[r2SCAN] Ti4Ru5Sb2 [P-3m1]: volume = 16.0 Å³/atom
[r2SCAN] caesium metaarsenite [Pbcm]: volume = 22.7 Å³/atom
[r2SCAN] Ni6SnTe2 [I4mm]: volume = 15.1 Å³/atom
[r2SCAN] Ca4SnSeS4 [I4/m]: volume = 24.1 Å³/atom
[r2SCAN] Ca7ZnTi8O24 [R3]: volume = 11.2 Å³/atom
[r2SCAN] LiBa2NiN2 [Pmmm]: volume = 19.7 Å³/atom
[r2SCAN+rVV10] LiBiCl4 [P-1]: volume = 24.3 Å³/atom
[r2SCAN] WC-type TaC [P-6m2]: volume = 11.6 Å³/atom [experimental value: TaC (Fm-3m): volume 11.04 Å³/atom (diffraction)]